DFT results

* trigonal PbSi₃Ge₄ (P3m1): GFN1-xTB (tight binding) density of states within about 0.2 eV of the Fermi level 0.133 states/eV per atom
* rhombohedral WMo (R3), +0.5% [11̄00] uniaxial strain: PBE density of states within about 0.2 eV of the Fermi level 0.423 states/eV per atom, energy relative to the unstrained cell 0.260 meV/atom, uniaxial stress, positive in tension 1.345 GPa
* tetragonal CaSrO₄ (I422), -1.5% [001] uniaxial strain: PBEsol energy relative to the unstrained cell 1.941 meV/atom, uniaxial stress, positive in tension -3.342 GPa
* trigonal CGeSi₄ (P3m1): RPBE formation energy 0.36 eV/atom
* rhombohedral Y₂Sc₃N₅ (R3̄m), -1.5% isotropic strain within the (101̄0) plane: PBEsol energy relative to the unstrained cell 7.944 meV/atom, mean in-plane stress, positive in tension -6.810 GPa
* hexagonal Ta₃AlC₂ (P6₃/mmc), -2% isotropic strain within the (0001) plane: r2SCAN density of states within about 0.4 eV of the Fermi level 0.141 states/eV per atom
* trigonal Ag₂PtF₆ (P3̄m1): r2SCAN (remark: doubtful: the cell is unstable against strain in DFT) elastic constant C11 95.83 GPa, elastic constant C12 55.00 GPa, elastic constant C13 48.00 GPa, elastic constant C33 69.45 GPa, elastic constant C44 -0.32 GPa
* zinc-blende BP (F4̄3m), +1.2% isotropic strain within the (110) plane: PBEsol (remark: without LO-TO splitting) highest zone-center phonon 801 cm-1 [lab value: unstrained BP (zinc blende, F-43m): highest zone-centre phonon 794 cm⁻¹ (300 K, Raman scattering)]
* trigonal Hf₂ZrSSe₅ (P3m1), biaxially strained by +1.5% in the (0001) plane, cell otherwise fixed: PBE+D3(BJ) calculated smallest direct gap 0.883 eV
* HfZrBi₂Br₂, two-dimensional structure: PBE work function 4.26 eV
* trigonal Al₂NP (P3m1): PBEsol elastic constant C44 48.91 GPa
* orthorhombic Sr₂ZrHfO₆ (Amm2), at 2 gigapascals: PBEsol lattice constant a 8.191 Å, lattice constant b 5.790 Å, lattice constant c 5.820 Å, density 6.510 g/cm³, mean distance to the nearest neighbour 2.156 Å, mean distance from the Hf site to its 4 nearest neighbours 2.032 Å
* tetragonal V₂HfCN₂ (I4/mmm): PBEsol bulk modulus 293 GPa
* antifluorite Li2Te (Fm-3m): MACE-MPA-0 (machine-learned potential) lowest optical phonon at the zone centre (negative if imaginary) 251.2 cm⁻¹
* yellow-phase RbPbI₃: PBE formation energy -1.20 eV/atom
* orthorhombic ScTaAl₂ (Pmn2₁): PBEsol volume 18.4 Å³/atom
* α-Sn: GFN1-xTB (tight binding) shear modulus (Hill average) 17.12 GPa, Young's modulus (Hill average) 46.81 GPa, elastic constant C11 74.52 GPa, elastic constant C12 50.67 GPa, elastic constant C44 21.82 GPa, Poisson's ratio (Hill average) 0.367 [lab value: C11 69 GPa (gray tin, 300 K), C12 29.3 GPa (gray tin), C44 36.2 GPa (semiconducting form); Sn (I41/amd): Young's modulus 55 GPa (polycrystal, rolled); Sn (beta (white tin), I41/amd): Poisson's ratio 0.33; Sn (β, I41/amd): shear modulus 18.4 GPa (293 K)]
* trigonal Cd₃Se₂Te (P3m1): HSE06 calculated band gap 0.68 eV
* hexagonal TiMoN₂ (P6̄), +1.5% isotropic strain within the (0001) plane: WC calculated band gap 0.00 eV
* Sn4S2SeTe, sheet, on the lattice of Ge4S2SeTe: PBEsol hole mass (harmonic mean over directions) 0.209 m_e
* CuGaO2 (Cmc21), +1.5% biaxial strain in the (010) plane: rev-vdW-DF2 longest distance from O to its first shell of neighbours 2.147 Å, strain normal to the (010) plane -1.624 %
* tetragonal BaSrHf₂O₆ (P4/mmm), +2% [010] uniaxial strain: HSE06 calculated band gap 5.08 eV
* tetragonal Ni₃Pt₂Mn (P4/mmm): LAK density of states within about 0.2 eV of the Fermi level 0.601 states/eV per atom, spin polarisation near the Fermi level -50.49 %, largest spin moment on one atom 3.701 μB
* orthorhombic Cu₂InGaO₄ (Imm2): LDA (remark: doubtful: it includes the strain energy of another functional's geometry) formation energy -1.48 eV/atom
* CaPbF4 (P4/nmm): PET-MAD-S 1.6+D3(BJ) (machine-learned potential) volume 15.3 Å³/atom
* MoReSe₄, two-dimensional structure, ε_biax = +0.75% in plane: r2SCAN density of states within about 0.2 eV of the Fermi level 0.431 states/eV per atom
* cubic SnGe (F4̄3m): PBEsol+SOC formation energy 0.03 eV/atom
* trigonal SbAlAs₂ (P3m1): PET-OMat-S (machine-learned potential) formation energy 0.05 eV/atom
* T′-Pr₂CuO₄ (I4/mmm), at 10 gigapascals: PBE density of states within about 0.2 eV of the Fermi level 1.625 states/eV per atom, spin polarisation near the Fermi level 95.53 %, largest spin moment on one atom 1.686 μB [lab value: Pr2CuO4 (I4/mmm) at ambient pressure: ordered moment 0.4 μB (for Cu, neutron scattering)]
* tetragonal BaTiO₃, biaxially strained by +3% in the (110) plane, cell otherwise fixed: PBE mean distance to the nearest neighbour 2.103 Å, shortest distance from Ba to its first shell of neighbours 2.844 Å, longest distance from Ba to its first shell of neighbours 3.112 Å
* monoclinic TiSi₂O₆ (C2), -0.75% isotropic strain within the (001) plane: PBE volume 15.1 Å³/atom
* tetragonal Sr₂HfSnO₆ (P4/mmm): PBEsol calculated band gap 3.60 eV